First-principles data

Task: estimate the GGA-PBEsol result for hafnium tantalum titanium oxide (HfTaTi2O8) (Pmmm).
Answer: net moment 0.05 μB per atom

Task: estimate the GGA-PBEsol result for CuCrO2 (C2/m) (at 20 GPa).
Answer: net moment 0.00 μB per atom

Q: What does GGA-PBE give for Ti8Al4CN3 (P-3m1) (-0.75% equibiaxial strain in (10-10))?
A: The density of states within about 0.4 eV of the Fermi level is 0.446 states/eV per atom, the energy relative to the unstrained cell is 1.695 meV/atom and the mean in-plane stress, positive in tension is -2.645 GPa.

Task: estimate the GGA-PBEsol result for inverse perovskite Ca3SnO.
Answer: volume 21.8 Å³ per atom
In experiments on Ca3SnO (Pm-3m), the volume is 22.59 Å³/atom (diffraction).

Q: What does LDA give for gold gallium selenide (AuGaSe2) (P3m1) (at the lattice parameters of AuScSe2)?
A: The calculated band gap is 0.00 eV.

Task: estimate the r²SCAN result for YLuScAlO6 (R3) (at the lattice parameters of LuInScAlO6).
Answer: mean electron mass 2.05 electron masses

Task: estimate the MACE-MPA-0 (machine-learned potential) result for chromium nickel arsenide (CrNiAs) (P-62m) (under uniaxial strain of -0.75% in the [11-20] direction).
Answer: volume 13.4 Å³ per atom
Experiment gives unstrained CrNiAs (P-62m) a volume of 13.09 Å³/atom (diffraction).

Q: What does GGA-PBEsol give for rhombohedral Sb (-1% equibiaxial strain in (0001))?
A: The strain normal to the (0001) plane is 1.131 %.

Task: estimate the PET-OMAD-S (machine-learned potential) result for ordered CdS0.25Se0.5Te0.25 (P3m1).
Answer: energy of formation -0.51 eV per atom

Task: estimate the r2SCAN+D3(BJ) result for ordered MgS0.5Se0.5 (P-4m2) (under uniaxial strain of +0.8% in the [001] direction).
Answer: energy relative to the unstrained cell 0.136 meV/atom and uniaxial stress, positive in tension 0.233 GPa

Q: What does GGA-PBEsol give for beta-quartz GeO2?
A: The mean electron mass is 0.38 electron masses.

Q: What does revPBE+D3(BJ) give for InAl2As3 (P3m1) (-2% biaxial strain in the (0001) plane)?
A: The calculated band gap is 1.01 eV.